formula, space group, case, experimental value, functional, remark, result
inverse spinel MgGa2O4, #74, under uniaxial strain of +0.75% in the [001] direction, -, PBEsol, -, average volume per atom 10.2 Å^3/atom
Ge1 O8 Si3, #71, strained +3% in shear between [010] and [001], -, PBE, -, calculated minimum vertical band gap 3.420 eV
C1 Li1, #71, +1.5% (001) biaxial strain, -, HSE06@PBE, -, calculated VBM–CBM gap 4.69 eV
O5 Ta2, #25, under uniaxial strain of -1.5% in the [100] direction, unstrained O5 Ta2 (Pmmm): volume 12.73 Å³/atom (diffraction), MACE-MPA-0 (machine-learned potential), -, average volume per atom 12.6 Å^3/atom
MgCdZnTe3, P3m1, +1% biaxial strain in the (0001) plane, -, PBEsol, -, hole effective mass (harmonic mean over directions) 0.210 m₀
Hf1 O4 Zr1, #109, -, -, GLLB-SC, -, calculated VBM–CBM gap 6.89 eV
Hf1 Nb2 O9 Pb3, #65, at the lattice parameters of Pb3HfTi2O9, -, LDA, -, mean NN distance 2.127 angstrom; average Nb-site bond length (6 nearest neighbors) 1.969 angstrom
O6 Pb1 Sn2 Sr1, #38, -, -, MACE-MPA-0 (machine-learned potential), -, wavenumber of the lowest-lying optical phonon at the Brillouin zone centre (negative if imaginary) -46.92 cm-1
gamma-HMnO2, -, -, volume 8.45 Å³/atom (diffraction), PBEsol, -, average volume per atom 8.1 Å^3/atom
Li4OI2, -, "sheet, +0.75% biaxial strain in its plane", -, PBEsol, -, strain energy E_s 0.316 meV atom⁻¹; average in-plane stress (tensile positive) 0.442 N/m
Ge7 Sn1, #8, -, -, GFN1-xTB (tight binding), -, average volume per atom 25.2 Å^3/atom
F10 Mg1 Mn2, #5, -, -, r2SCAN, -, net magnetic moment μ 0.46 μB/atom
tetragonal BaTiO3, #99, under uniaxial strain of -1.5% in the [001] direction, BaTiO3 (P4mm): electron mass 6.5 m_e (n-type), PBEsol, -, electron effective mass m* 0.62 m₀
PbGe, F-43m, -, -, vdW-DF-cx, -, N(E) within ~0.2 eV of E_F 0.176 states/eV per atom; average Fermi velocity 7.970 10⁵ m/s; G_Hill 16.64 GPa; isotropic Young's modulus in the Voigt–Reuss–Hill (VRH) scheme 43.69 GPa; single-crystal elastic constant C11 55.38 GPa; single-crystal elastic constant C44 20.33 GPa
B1 GaN, -, -, "GaN (wurtzite, P63mc): band gap 3.39 eV (298 K)", HSE06@PBE, -, calculated VBM–CBM gap 1.40 eV
C1 N2 Ta2 W1, #156, -, -, PBEsol, doubtful, ρλ along the c-axis 115.9 10⁻¹⁶ Ω m²
fcc Ir, Fm-3m, -, "C44 262 GPa (fcc), Poisson's ratio 0.26, longitudinal speed of sound 5380 m/s (fcc, 293 K), transverse speed of sound 3050 m/s, or 3.05 km/s (fcc), Debye temperature 425 K (fcc, 0 K)", r2SCAN, -, single-crystal elastic constant C44 276.8 GPa; Poisson's ratio (Voigt–Reuss–Hill average) 0.241; polycrystalline longitudinal sound velocity 5.586 km s⁻¹; polycrystalline transverse sound velocity 3.264 km s⁻¹; elastic Debye temperature θ_D 444.1 K
SnBiSbTe4, I-4m2, -, -, PBEsol, -, average volume per atom 33.4 Å^3/atom
Ge2 In2 O5, #164, -, -, rev-vdW-DF2, -, heat of formation -1.22 eV per atom
clinopyroxene MgGeO3, -, pressurized to 4.5 GPa, "MgGeO3 (Pbca) at ambient pressure: optical gap 5.68 eV (polycrystal, 295 K, diffuse reflectance)", HSE06@PBE, -, calculated VBM–CBM gap 4.30 eV
Co1 Fe2 Rh1, #65, +0.5% (100) biaxial strain, -, PBEsol, -, longest Rh bond length in the first coordination shell 2.887 angstrom; out-of-plane strain ε_⊥ for the (100) orientation -0.624 %
Mo1 Te2, -, atomically thin sheet, -, HSE06, -, calculated VBM–CBM gap 1.74 eV
W4Se7Te, Cm, -, -, PET-OMat-S+D3(BJ) (machine-learned potential), without LO-TO splitting, ω_max(Γ) 301 cm-1
SnGe2SiO8, Immm, -, -, PBE0@PBE, -, calculated minimum vertical band gap 4.553 eV